Calculated properties

## MgSn₂O₃ (space group Cmcm, orthorhombic)
HSE06+D3 results
computed bandgap energy: 1.1 eV

## 2H-tungsten diselenide (space group P6₃/mmc, hexagonal)
DD-RSH-CAM with spin-orbit coupling results
computed bandgap energy: 1.4 eV
lab value: band gap = 1.2 eV (n-type)

## Sr₃Hf₂O₇ (space group Ccce, orthorhombic)
PBE0 results
computed bandgap energy: 6.4 eV

## K₂PtO₂ (space group Immm, orthorhombic)
HSE06+D3 results
computed bandgap energy: 2.9 eV

## VMo2Re (space group Immm)
DFT (r2SCAN) results
computed bandgap energy: 0.0 eV

## LiCl (space group P63mc)
hybrid DFT (HSE06) results
computed bandgap energy: 7.3 eV
lab value: LiCl (rock salt, Fm-3m): band gap = 9.4 eV (mostly low-temperature values)

## Hf₂TiO₆ (space group Pbcn, orthorhombic)
r2SCANh results
computed bandgap energy: 4.8 eV

## NdBr₂Cl (space group Pm, monoclinic)
DD-r2SCANH results
remark: 4f levels left out
computed bandgap energy: 5.6 eV

## Sr2ZnGe2OS6 (space group P-421m)
hybrid DFT (HSE06) results
computed bandgap energy: 3.6 eV
lab value: band gap = 3.3 eV (powder, 295 K, diffuse reflectance)

## Li₂PdH₂ (space group I4/mmm, tetragonal)
r2SCAN+rVV10 results
computed bandgap energy: 0.0 eV

## Sn₃WO₆ (space group R3̄, rhombohedral)
evGW0 results
computed bandgap energy: 1.4 eV

## zinc-blende cadmium selenide
an optimally tuned hybrid with spin-orbit coupling results
computed bandgap energy: 1.8 eV
lab value: band gap = 1.7 eV (zincblende, 300 K)

## NaSi2N3 (space group Cmc21)
hybrid DFT (HSE06) results
computed bandgap energy: 5.8 eV

## Al₂Si₂O₇ (space group P2₁/c, monoclinic)
hybrid DFT (HSE06) results
computed bandgap energy: 7.1 eV

## LiMgBN₂ (space group I4̄m2, tetragonal)
r2SCANh results
computed bandgap energy: 3.7 eV

## Sn₃SiO₈ (space group P3₂21, trigonal)
hybrid DFT (HSE06) results
computed bandgap energy: 3.9 eV